Computed values

ZrO$_2$ (Pbcn, no. 60) | r²SCAN | incompressibility: 143 GPa; vs experiment: ZrO2 (phase not stated): bulk modulus = 212 GPa
Sr2Co2ScN3 (C2/m) | r²SCAN | enthalpy of formation: -0.84 eV/atom
Tl$_4$Ca$_3$O$_9$ (Cm, no. 8) | r²SCAN | incompressibility: 116 GPa
LaF (P2$_1$/c, no. 14) | r²SCAN (remark: the magnetic order is undecided) | net magnetic moment μ: 0.01 μ_B/atom
Li$_2$ZnBe$_2$O$_4$ (Cm, no. 8) | r²SCAN | V/N: 10.5 Å^3/atom
rutile-type CoF$_2$ | r2SCAN+U | V/N: 11.7 Å^3/atom; vs experiment: volume = 11.69 Å³/atom (diffraction)
Ni$_2$Al$_6$O$_{11}$ (P1, no. 1) | r2SCAN+U | calculated electronic band gap: 3.58 eV
ZnAl$_2$Se$_4$ (Cm, no. 8) | r²SCAN | shear modulus: 12 GPa | tensile modulus: 31 GPa
Cu$_2$PdO$_3$ (C2/c, no. 15) | r2SCAN+U | V/N: 11.3 Å^3/atom
ScFeC (P4$_2$/mmc, no. 131) | r²SCAN | shear modulus: 70 GPa | tensile modulus: 179 GPa
Ba$_3$Mo$_2$As$_4$ (Cmcm, no. 63) | r²SCAN | calculated density: 5.73 g cm⁻³ | formation energy ΔE$_{cp}$ relative to the most competing phases: 41 meV/atom | energy of cohesion: 4.14 eV/atom | density of states at the Fermi energy: 0.32 per eV per atom
Sr$_2$Tc$_3$O$_8$ (Cmmm, no. 65) | HSE | net magnetic moment μ: 0.00 μ_B/atom
Sr4Ni2O7 (C2/m) | r2SCAN+U | calculated density: 5.38 g cm⁻³ | formation energy ΔE$_{cp}$ relative to the most competing phases: 12 meV/atom | density of states at the Fermi energy: 0.07 per eV per atom
Ge$_3$N$_4$ (001) (P2$_1$/m, no. 11) | r²SCAN | E$_{vac}$ − E$_{VBM}$: 4.44 eV
ZnSnN$_2$ (Pmc2$_1$, no. 26) | r2SCAN+rVV10 | calculated density: 6.61 g cm⁻³ | formation energy ΔE$_{cp}$ relative to the most competing phases: -107 meV/atom | energy of cohesion: 3.84 eV/atom
FeO (Immm, no. 71), start: HSE06 | G0W0 from HSE06 | HSE06+G0W0 band gap: 2.07 eV | minimum spin-conserving direct band gap (HSE06+G0W0): 2.63 eV | CBM spin splitting ΔE$_{CBM}$ (G₀W₀/HSE06): 0.00 eV | valence band edge spin splitting (HSE06+G0W0): 0.00 eV